First-principles data

crystal & symmetry & case & functional & result & lab value \\
\hline
TiZnGa2 & P42/mmc & - & r²SCAN & formation energy from the elements -0.41 eV per atom & - \\
calcium palladium arsenide (CaPdAs) & P63/mmc, no. 194 & - & r²SCAN & calculated density 5.75 g/cm³; cohesive energy per atom 4.07 eV per atom; N(EF) 0.79 per eV per atom & - \\
RbFeCl4 & I41/a & - & r2SCAN+rVV10 & calculated density 2.62 g/cm³; energy above the lowest-energy combination of other phases 8 meV atom⁻¹; cohesive energy per atom 3.44 eV per atom & - \\
LiLuPb intermetallic & Pnma, no. 62 & - & r²SCAN & theoretical Eg 0.00 eV & - \\
Ca2MnSbO6 & P21/c, no. 14 & - & GGA-PBE & magnetic moment 0.00 μB per atom & - \\
VFeCo2 intermetallic & P4/mmm, no. 123 & - & r²SCAN & calculated density 7.95 g/cm³; energy above the lowest-energy combination of other phases 16 meV atom⁻¹; cohesive energy per atom 4.87 eV per atom; N(EF) 0.41 per eV per atom & - \\
sodium tin carbide (NaSnC4) & P-3m1, no. 164 & - & r2SCAN+rVV10 & formation energy from the elements -0.03 eV per atom & - \\
LaNi4C & P6/mmm & - & r²SCAN & calculated density 8.42 g/cm³; energy above the lowest-energy combination of other phases 76 meV atom⁻¹; cohesive energy per atom 5.21 eV per atom; N(EF) 0.76 per eV per atom & - \\
calcium thorium manganese silicide (Ca2ThMn4Si4) & Immm, no. 71 & - & r²SCAN & atomic volume 18.9 Å³/atom & - \\
Sc2OsPt & Fm-3m & - & r²SCAN & magnetic moment 0.00 μB per atom & - \\
FeSeBr & Pmn21, no. 31 & - & r2SCAN+rVV10 & magnetic moment 0.00 μB per atom & - \\
NaAlS2 & I-42d & - & HSE & magnetic moment 0.00 μB per atom & - \\
LuMgBC2 & C2/m, no. 12 & - & r²SCAN & compression modulus 111 GPa & - \\
Ta4Nb2N3 & C2/m & - & r²SCAN & formation energy from the elements -1.04 eV per atom & - \\
NiBi3 & Pnma & compare: mixture & PBEsol against the same mixture & PBEsol decomposition energy ΔE_decomp (compound minus competing-phase mixture) -31 meV atom⁻¹ & - \\
AgAlP2Se6 & C2, no. 5 & - & HSE & theoretical direct band gap 2.30 eV & - \\
silver lutetium oxide (Ag5Lu2O6) & P-31m, no. 162 & - & r²SCAN & maximum on-site magnetic moment 0.11 μ_B; saturation magnetization 0.05 T; magnitude of the spin polarisation of the Fermi-level density of states 24 %; energy gain of the FM state over the most stable alternative spin configuration 3 meV per magnetic atom & - \\
lanthanum cobalt oxide (LaCoO3) & P-1, no. 2 & double counting: fixed, kelvin: 1200 & PBEsol+DMFT at 1200 K with a fixed double counting & smaller of the magnetic-ion shares of the valence and conduction band edge states in DMFT, taken as 0 when no gap exists or a wide band sets it 0.0 % & - \\
Zr2N2Se & P63/mmc, no. 194 & - & r2SCAN+rVV10 & theoretical Eg 0.65 eV & - \\
NeHg2Cl4 & I-4, no. 82 & - & HSE & theoretical direct band gap 3.03 eV & - \\
barium strontium beryllium phosphide (BaSrBe4P4) & C2/m, no. 12 & - & r²SCAN & magnetic moment 0.00 μB per atom & - \\
MnCrCl4 & Fdd2 & - & a test of r2SCAN+U+rVV10's magnetic order (no splitting calculated) & average altermagnetic spin splitting (HSE06) 0.000 eV & - \\
LiLu5S8 & C2/m & - & HSE & theoretical Eg 2.23 eV & - \\
Rb3Ag2Au5 & Cmmm & - & r²SCAN & magnetic moment 0.00 μB per atom & - \\
thorium vanadium boride (ThVB4) & Cmmm, no. 65 & - & r2SCAN+rVV10 & theoretical Eg 0.00 eV & - \\
CuCoO3 & R32 & - & r2SCAN+U & calculated density 6.29 g/cm³; energy above the lowest-energy combination of other phases 51 meV atom⁻¹ & - \\
Li3TaO4 & Pmn21 & - & GGA-PBE & theoretical direct band gap 5.42 eV & Li3TaO4 (alloy, Fm-3m): smallest direct gap 4.95 eV (diffuse reflectance) \\
lithium titanium vanadium oxide (Li3Ti2V2O8) & C2/m, no. 12 & - & r²SCAN & formation energy from the elements -2.79 eV per atom & - \\
lead chromium tungsten oxide (Pb2CrWO6) & I4mm, no. 107 & - & r2SCAN+U & calculated density 9.85 g/cm³ & - \\
TmCuAs2 & P4/nmm & - & GGA-PBE & atomic volume 18.4 Å³/atom & volume 18.15 Å³/atom (295 K, diffraction) \\
AgSbTeO6 & P312, no. 149 & - & AFQMC on cohesion (with the RPA's size correction) & AFQMC atomization energy per atom 3.78 eV per atom; correlation fraction of the cohesive energy (E_coh^corr/E_coh) 61 % & - \\
niobium fluoride (Nb2F9) & C2, no. 5 & - & r²SCAN & calculated density 3.35 g/cm³; energy above the lowest-energy combination of other phases 78 meV atom⁻¹; cohesive energy per atom 5.11 eV per atom & - \\